First-principles data

Q: What does HSE06 give for BaCu2O4 (Cmmm, orthorhombic)?
A: The net magnetization is 0.00 Bohr magnetons per atom.

Task: estimate the strained cells' levels (r2SCAN, without spin-orbit coupling) result for AgMg2InSe4 (Cm, monoclinic).
Answer: CBM deformation potential E_def 2.8 eV

Task: estimate the r2SCAN result for ZrTa2C2 (Immm).
Answer: V/N 13.9 Å³ per atom

Task: estimate the r2SCAN result for BaS8 (C2, monoclinic).
Answer: net magnetization 0.00 Bohr magnetons per atom

Task: estimate the r2SCAN+rVV10 result for ordered GeSb0.5As1.5 (P3m1, trigonal).
Answer: mass density 5.28 g/cm³, decomposition energy (negative if stable) 47 meV atom⁻¹, cohesion energy 3.36 eV atom⁻¹ and electronic DOS g(E_F) 0.07 per eV per atom

Task: estimate the HSE06 with spin-orbit coupling where it matters, averaged at 300 K, over all directions result for CuAu-I ordered In0.5Ga0.5As (P-4m2, tetragonal).
Answer: ⟨m_h*⟩ (HSE06) 0.32 m0

Q: What does an optimally tuned hybrid (PBE-based, with a spin-orbit correction) give for cubic In2O3?
A: The offset of the lowest direct gap above the band gap, calculated with the optimally tuned hybrid is 0.00 eV.

Q: What does r2SCAN+U give for LiBa4IrW2O12 (P4/mmm, tetragonal)?
A: The calculated bandgap energy is 1.39 eV.

Task: estimate the HSE06 with spin-orbit coupling result for GeTe (P213).
Answer: calculated bandgap energy 0.98 eV
As measured, GeTe (distorted rock salt, R3m) has a band gap of 0.6 eV.

Task: estimate the Boltzmann equation in PET-OMat, on a structure that the potential relaxed and DFT didn't result for CuCrS2 (R3m, rhombohedral) (temperature: 300).
Answer: average phonon thermal conductivity at 300 K from Boltzmann transport with an ML potential 2.30 W/m-K, lattice contribution to the thermal conductivity at 300 K, maximum over all directions (Boltzmann transport, machine-learnt potential) 2.60 W/m-K, κ_L along the lowest-κ direction at 300 K (MLIP, BTE) 1.70 W/m-K, max/min LTC anisotropy at 300 K (MLIP-BTE) 1.53, MLIP-BTE average κ_lat at 300 K with no isotope scattering 2.30 W/m-K and phonon ⟨Γ/ω⟩ at 300 K (MLIP, BTE) 7.70 %

Q: What does HSE06 give for SbTeI (Pnma, orthorhombic) (carriers: electrons)?
A: The m_e* (HSE06, lightest direction) is 0.23 m0, the HSE06 electron effective mass along the heaviest direction is 0.77 m0, the assured HSE06 electron DOS effective mass is 0.71 m0, the HSE06 Fermi surface complexity factor for electrons is 5.8, the assured HSE06 conduction-band complexity factor is 1.4 and the minimum same-k energy spacing from the lowest conduction band to the next near the conduction band minimum in HSE06 is 0.00 eV.

Task: estimate the r2SCAN result for the (010) surface plane of AgCu2PSe4 (Pmn21, orthorhombic).
Answer: ionization potential (IP) 5.15 eV

Task: estimate the r2SCAN result for AlB2 (P6/mmm, hexagonal).
Answer: shear modulus 126 GPa and Young modulus 311 GPa
Experiment gives it a Young's modulus of 500 GPa (single crystal, platelets, tensile, in platelet plane).

Task: estimate the r2SCAN result for Y2Ti2O7 (P21, monoclinic).
Answer: shear modulus 85 GPa and Young modulus 218 GPa

Task: estimate the HSE06 result for LaSn3P3 (C2/m, monoclinic).
Answer: net magnetization 0.00 Bohr magnetons per atom

Q: What does r2SCAN+U give for Mg8Ni5O14 (P-1, triclinic)?
A: The calculated bandgap energy is 0.68 eV.